Simulation summary

compound, symmetry, system, expt., method, remark, static permittivity
Ga2AlPAs2, Imm2, -0.5% biaxial strain in the (001) plane, -, PBE, doubtful, 13.6
tetragonal lead titanium oxide, "P4mm, tetragonal", +2.4% biaxial strain in the (100) plane, "unstrained PbTiO3 (P4mm): static permittivity = 200 (ceramic, approximate)", PBE, -, 32.4
ordered Ge₁.₅Si₁.₅N₄, "R3, rhombohedral", -, -, PBE, -, 10.5
NaLuSSe, "I4₁md, tetragonal", +1% uniaxial strain along [110], -, PBE, -, 23.7
ScCu2GaO4, P-3m1, at 12 GPa, -, PBEsol, -, 11.3
Be₂ZnN₂, "P3̄m1, trigonal", -, -, PBEsol, -, 28.8
tungsten disulphide, "P6₃/mmc, hexagonal", "+2.4% biaxial strain in the (0001) plane, other dimensions held", -, PBE+D3(BJ), -, 11.8
BeTeO₄, "I4̄, tetragonal", +1.8% shear strain between [100] and [001], -, PBEsol, -, 5.6
layered hexagonal AlN, P63/mmc, started as P63/mmc, "AlN (wurtzite, P63mc): static permittivity = 9.14 (average)", PBE, doubtful, 29.1
zincblende boron monophosphide, -, +1.5% biaxial strain in the (001) plane, unstrained BP (F-43m): static permittivity = 11, PBE, -, 9.3
CuCsO₂, "Cmcm, orthorhombic", "+1.5% biaxial strain in the (001) plane, other dimensions held", -, PBEsol, doubtful, 7.7
sodium hydrogen fluoride, "R3̄m, rhombohedral", -, -, PBE, -, 5.5
ordered In₀.₅Al₀.₅N, "P3m1, trigonal", -0.75% uniaxial strain along [0001], -, PBEsol, doubtful, 10.9
ordered Ge₀.₅Si₀.₅O₂, "P2, monoclinic", -1.5% uniaxial strain along [001], -, r2SCAN, -, 5.2
ordered AlAs₀.₇₅P₀.₂₅, "P4̄3m, cubic", -, -, PBE, -, 11.3
ordered Mg₀.₅Zn₀.₅O, "R3̄m, rhombohedral", "+3% uniaxial strain along [11-20], other dimensions held", -, PBEsol, -, 19.3
aluminium oxide, "R3̄, rhombohedral", +2% uniaxial strain along [0001], "unstrained Al2O3 (phase not stated): static permittivity = 9.5 (ceramic, at 1 MHz)", PBE+D3(BJ), -, 9.7
cubic potassium tetrahydroborate, "F4̄3m, cubic", "+2% uniaxial strain along [110], other dimensions held", -, PBE, -, 5.6
ScBAl2N4, P-42m, -, -, PBEsol, -, 13.1
ordered Ba₀.₅Sr₀.₅TiO₃, "Amm2, orthorhombic", on the lattice of BaCaTi2O6, "unstrained Ba0.5Sr0.5TiO3 (alloy, Pm-3m): static permittivity = 1994 (ceramic, 298 K, at 100 MHz)", PBE, -, 102.9
ordered Cs₀.₅K₀.₅Cl, "R3̄m, rhombohedral", at 4 GPa, -, PBEsol, -, 4.6
ordered GaSe₀.₇₅S₀.₂₅, "Pm, monoclinic", -, -, PBE+D3(BJ), doubtful, 10.0
zirconium orthosilicate, "Cmmm, orthorhombic", -, "ZrSiO4 (zircon, I41/amd): static permittivity = 12 (293 K)", PBEsol, -, 27.9
zinc telluride, -, -2% biaxial strain in the (110) plane, "unstrained ZnTe (zincblende, F-43m): static permittivity = 9.86 (low frequency)", PBE, doubtful, 11.7
SrCa2F6, I4/mmm, -, -, r2SCAN+D3(BJ), -, 7.0
ordered Ge₀.₇₅Si₀.₂₅O₂, "C2/m, monoclinic", -, -, PBEsol, -, 13.2
ordered Sn₀.₅Si₀.₅O₂, "Cmmm, orthorhombic", "+1% uniaxial strain along [100], other dimensions held", -, PBE, -, 14.0
cotunnite-type CaH2, Pnma, -, -, PBEsol, -, 10.7
cubic SrF2, Fm-3m, +0.5% biaxial strain in the (110) plane, "unstrained SrF2 (Fm-3m): static permittivity = 6.5 (300 K, 500 Hz to 100 GHz)", PBEsol, -, 7.5
magnesia, "P6₃mc, hexagonal", -, "MgO (Fm-3m): static permittivity = 9.65 (298 K, dielectric measurement)", PBE, -, 6.0
fluorite-type strontium dichloride, "Fm3̄m, cubic", started as Pbcn, "static permittivity = 9.2 (fluorite, 298 K)", PBEsol, -, 7.8
copper indium oxide, "P6₃/mmc, hexagonal", on the lattice of CuGaO2, -, PBEsol, -, 8.6